| Crystal | Space group | Case | measured | Method | Remark | Result |
|---|---|---|---|---|---|---|
| LiAlSe2 | Pna21 | - | - | r²SCAN | - | crystallographic density Dx 3.42 g/cc; energy above the convex hull of competing phases -101 meV atom⁻¹; atomization energy per atom 3.82 eV atom⁻¹ |
| TlAuCl4 | C2/c | - | - | r2SCAN+rVV10 | - | theoretical electronic band gap 1.1 eV |
| Cs2RbAlF6 | Fm-3m | - | - | r²SCAN | without LO-TO splitting | top zone-centre optical mode 561 cm^-1 |
| Tc2C | P-31m | - | - | r²SCAN | - | theoretical electronic band gap 0.0 eV |
| Mo5Ge3 | I4/mcm | - | - | r²SCAN | - | crystallographic density Dx 9.64 g/cc; energy above the convex hull of competing phases 47 meV atom⁻¹; atomization energy per atom 5.08 eV atom⁻¹; density of states at the Fermi energy 0.53 per eV per atom |
| 3R-GaSe | - | start: r²SCAN | band gap = 2.0 eV | G0W0 from r2SCAN | - | smallest direct quasiparticle gap from G0W0 on top of r2SCAN 2.05 eV; lowest direct bandgap relative to the fundamental bandgap (one-shot GW from r2SCAN) 0.00 eV |
| InZrS2 | R3m | - | - | r2SCAN, from the optical spectrum | - | ωp,intra 3.68 eV |
| LiCaPd | Pnma | - | - | PBEsol | - | volume per atom 20 Å³/atom |
| chalcopyrite MgSnP2 | - | start: r²SCAN | - | derived from G0W0 from r2SCAN | - | theoretical absolute offset of the G₀W₀ energy gap Eg from 2.3 eV 0.01 eV |
| BaOsO3 | Pm-3m | - | - | r²SCAN | - | photon-energy span of the optically clear window above the lowest-lying plasmon mode 1.80 eV; energy width of the hyperbolic regime 0.58 eV; chroma in the L*a*b* color space 28; L* value 54; CIE a* 13; yellowness (b*) 25 |
| NaLi3I4 | P21 | - | - | r2SCAN+rVV10 | - | crystallographic density Dx 3.32 g/cc; atomization energy per atom 2.84 eV atom⁻¹ |
| CsRbPtP2 | Cmcm | - | - | HSE06 | - | theoretical Eg^dir 1.56 eV; theoretical SOC-corrected band gap 1.39 eV |